* As1 Ga2 In2 N3 (space group Pmm2), +2.4% isotropic strain within the (010) plane: PET-OMAD-S (machine-learned potential) strain energy per atom 10.56 meV per atom, direction-averaged in-plane stress σip (positive for tension) 4.207 GPa
* ZnIn2SiN4 (space group I-42m): r2SCAN meta-GGA (remark: without LO-TO splitting) highest-frequency Γ mode without LO–TO splitting 782 cm^-1
* V1 W3 (space group Fm-3m): WC heat of formation -0.09 eV/atom
* Al1 Ge1 La1 (space group P6_3/mmc): PET-OMat-S (machine-learned potential) cell volume per atom 23.7 Å³ per atom [experimental value: Al1 Ge1 La1 (I41md): volume 23.23 Å³/atom (diffraction)]
* CdHg2Zn2S5 (space group R3m): r2SCAN meta-GGA theoretical electronic band gap 0.88 eV
* I1 La1 Na2 O6 (space group R-3), +2% isotropic strain within the (11-20) plane: r2SCAN+rVV10 strain energy per atom 5.831 meV per atom, direction-averaged in-plane stress σip (positive for tension) 3.292 GPa
* germanium(IV) oxide (space group P1): DSH theoretical electronic band gap 8.73 eV [experimental value: GeO2 (amorphous): optical gap 5.6 eV (absorption edge, fused glass)]
* Cd4 S1 Se2 Te3 Zn2 (space group P1), -1% isotropic strain within the (100) plane: Stillinger-Weber (force field) (remark: without LO-TO splitting) highest-frequency Γ mode without LO–TO splitting 401 cm^-1
* CaY3Pt4Mg2 (space group C2): HSE06 hybrid DFT DOS near EF (about ±0.2 eV) 0.469 states/eV per atom
* SnSi2Ge3 (space group P3m1): DFT (PBEsol) lowest Γ-point phonon frequency excluding acoustic modes (imaginary reported as negative) 46.85 cm^-1
* aluminium monoxycarbide (space group I-42d), uniaxial strain ∥ [100]: -1%: r2SCAN meta-GGA strain energy per atom 0.360 meV per atom, σ_uniaxial (tensile > 0) -0.961 GPa
* N1 Ti3 (space group R-3c): r2SCAN meta-GGA cell volume per atom 13.8 Å³ per atom
* CdCo3Ge2 (space group P6/mmm): DFT (PBEsol) bulk modulus B 159 GPa
* Cu2 Ge1 Hg1 S2 Te2 (space group C2), -1% isotropic strain within the (010) plane: DFT (PBEsol) (remark: without LO-TO splitting) highest-frequency Γ mode without LO–TO splitting 337 cm^-1
* Ca4NBiTe (space group Cmcm): PET-OMat-S (machine-learned potential) lowest Γ-point phonon frequency excluding acoustic modes (imaginary reported as negative) 61.26 cm^-1, average lattice thermal conductivity at room temperature 2.624 W/(m K), average lattice thermal conductivity of the isotopically pure crystal at room temperature 2.640 W/(m K)
* Pd4CuAuSn4 (space group C2/m): OFR2 DOS near EF (about ±0.4 eV) 0.302 states/eV per atom
* TiMo4Al3 (space group I4/mmm): EAM (force field) cell volume per atom 17.5 Å³ per atom
* Bi2 Nb1 Ta1 (space group Pmm2), +1% isotropic strain within the (010) plane: HISS cell volume per atom 22.4 Å³ per atom
* WC-type ZrSe (space group P-6m2): r2SCAN meta-GGA (remark: without LO-TO splitting) highest-frequency Γ mode without LO–TO splitting 235 cm^-1
* Ca1 Hg2 Mg2 (space group I4/mmm): DFT (PBEsol) DOS near EF (about ±0.2 eV) 0.513 states/eV per atom, second-order elastic constant C11 41.10 GPa, second-order elastic constant C12 46.74 GPa, second-order elastic constant C13 39.35 GPa, second-order elastic constant C33 83.21 GPa, second-order elastic constant C44 19.23 GPa
* Al4 As4 In1 Sb1 (space group R3m), at the lattice parameters of InAl4P4Sb: HSE06 hybrid DFT theoretical smallest valence-to-conduction band gap at the same k-point 1.743 eV
* CaC2-type barium dioxide: r2SCAN meta-GGA cell volume per atom 16.6 Å³ per atom [experimental value: volume 16.33 Å³/atom (diffraction)]
* B2 C2 Mg1 (space group Pnnm), sheared by +1.8% between the [010] and [001] axes: r2SCAN meta-GGA theoretical electronic band gap 1.58 eV
* Cd1 Pb2 S3 (space group P-3m1): r2SCAN meta-GGA (remark: without LO-TO splitting) highest-frequency Γ mode without LO–TO splitting 251 cm^-1
* B4 magnesium selenide, +1.2% isotropic strain within the (10-10) plane: r2SCAN meta-GGA lowest Γ-point phonon frequency excluding acoustic modes (imaginary reported as negative) 60.29 cm^-1, average lattice thermal conductivity at room temperature 25.69 W/(m K), 300 K lattice thermal conductivity (LTC) transverse to the c axis 24.53 W/(m K), lattice thermal conductivity κL along c at room temperature 28.00 W/(m K), average lattice thermal conductivity of the isotopically pure crystal at room temperature 28.50 W/(m K)
* Hg1 Mg1 Te4 Zn2 (space group P3m1): BEEF-vdW heat of formation -0.45 eV/atom
* Al2SnTe (space group I-42d): PET-MAD-S 1.6 (machine-learned potential) heat of formation -0.14 eV/atom
* Ba1 Na4 P2 (space group R-3m): DFT (PBEsol) CBM effective mass 0.13 m_e
* Al2 Ba1 C2 (space group P-3m1): DFT-LDA heat of formation -0.01 eV/atom
* Cd2 Mg2 S1 Se2 Te1 (space group P1): HSE06 hybrid DFT (remark: doubtful: it includes the strain energy of another functional's geometry) MgCdSeTe–MgCdSeS mixing energy (Cc endmembers as reference) 12.27 meV per atom
* ilmenite-type lithium metaniobate, -0.5% isotropic strain within the (0001) plane: PBEsol+DMFT maximum long-time d-shell magnetic moment in the paramagnetic phase 0.037 μB, largest instantaneous d-shell magnetic moment 1.367 μB
* Ga3 P2 Sb1 (space group I-4m2), at a pressure of 3 GPa: DD-PBE0 theoretical electronic band gap 0.98 eV [experimental value: Ga3 P2 Sb1 (alloy, F-43m): band gap 1.7 eV (film, spectroscopic ellipsometry)]